PET-OMat-S+D3(BJ) (machine-learned potential) predicts that Cs₄BeSb₂ (R3̄m) (remark: without LO-TO splitting) has a highest zone-center phonon frequency of 697 cm⁻¹.
SevenNet-0 (machine-learned potential) gives AuAgF₆ (P312) (remark: without LO-TO splitting) a highest zone-center phonon frequency of 470 cm⁻¹.
PET-OMAD-S (machine-learned potential) gives ordered ZnSe₀.₅Te₀.₅ (R3̄m) (remark: without LO-TO splitting) a highest zone-center phonon frequency of 175 cm⁻¹.
DFT-PBEsol predicts that CuInSiO₄ (Imma) (remark: without LO-TO splitting) has a highest zone-center phonon frequency of 922 cm⁻¹.
DFT-PBEsol gives Li₆S₂Se (I4/mmm) (remark: without LO-TO splitting) a highest zone-center phonon frequency of 478 cm⁻¹.
DFT-PBEsol predicts that Mo2CrMn3 (R-3m) (+1% biaxial strain in the (0001) plane, other dimensions held) (remark: without LO-TO splitting) has a highest zone-center phonon frequency of 345 cm⁻¹.
HSE12s gives NaBiF₄ (I4₁/amd) (remark: without LO-TO splitting) a highest zone-center phonon frequency of 451 cm⁻¹.
DFT-PBEsol predicts that Rh₃Zn₅ (Cmmm) (remark: without LO-TO splitting) has a highest zone-center phonon frequency of 252 cm⁻¹.
DFT-PBEsol predicts that Mg₂Cu₃S₄Te (R3m) (ε_[0001] = +3%, uniaxial) (remark: without LO-TO splitting) has a highest zone-center phonon frequency of 394 cm⁻¹.
DFT (r2SCAN) predicts that Ga₂Al₂N₃P (Cmm2) (remark: without LO-TO splitting) has a highest zone-center phonon frequency of 609 cm⁻¹.
hybrid DFT (HSE06) predicts that Pt₃ZnGa₂ (P4/mmm) (remark: without LO-TO splitting) has a highest zone-center phonon frequency of 199 cm⁻¹.
GFN1-xTB (tight binding) gives AlGa₃NAs₃ (Pm) (remark: without LO-TO splitting) a highest zone-center phonon frequency of 479 cm⁻¹.
rVV10 predicts that Al₂SeSI₂ (P1̄) (remark: doubtful: it relaxed to a cell whose proportions differ from the given one's by over 8%; without LO-TO splitting) has a highest zone-center phonon frequency of 427 cm⁻¹.
DFT-PBEsol predicts that VTi₂SiC₄ (P3m1) (lattice parameters set to WTi₂SiC₄ values) (remark: without LO-TO splitting) has a highest zone-center phonon frequency of 732 cm⁻¹.
DFT (r2SCAN) predicts that delta-Pd₂Al₃ (P = 4.5 GPa) (remark: without LO-TO splitting) has a highest zone-center phonon frequency of 357 cm⁻¹.
PET-OMat-S (machine-learned potential) gives HfRhPtAl (I4̄m2) (remark: without LO-TO splitting) a highest zone-center phonon frequency of 279 cm⁻¹.
MACE-MPA-0 (machine-learned potential) gives In₂Al₅N₄As₃ (Cm) (remark: doubtful: it relaxed to a cell whose proportions differ from the given one's by over 8%; without LO-TO splitting) a highest zone-center phonon frequency of 655 cm⁻¹.
rev-vdW-DF2 gives α-FeSi₂ (ε_biax = -1.6% in the (001) plane) (remark: without LO-TO splitting) a highest zone-center phonon frequency of 542 cm⁻¹.
Measurements on BiSeBr (Pnma) find a highest zone-centre phonon of 180 cm⁻¹ (film, Raman). DFT (LDA) gives BiSeBr (P2₁/m) (remark: without LO-TO splitting) a highest zone-center phonon frequency of 181 cm⁻¹.
MACE-MPA-0+D3(BJ) (machine-learned potential) gives In₃Ga₂P₂Sb₃ (R3m) (remark: without LO-TO splitting) a highest zone-center phonon frequency of 325 cm⁻¹.
hybrid DFT (HSE06) predicts that MgScCu₂ (Fm3̄m) (ε_biax = +2% in the (111) plane) (remark: without LO-TO splitting) has a highest zone-center phonon frequency of 267 cm⁻¹.
DFT (r2SCAN) gives EuLa₂O₄I (P4/mmm) (remark: without LO-TO splitting) a highest zone-center phonon frequency of 522 cm⁻¹.
EAM (force field) predicts that MoPd₄ (R3̄m) (remark: without LO-TO splitting) has a highest zone-center phonon frequency of 199 cm⁻¹.
DFT-PBEsol predicts that ZnRhIn₂ (P4/mmm) (remark: without LO-TO splitting) has a highest zone-center phonon frequency of 180 cm⁻¹.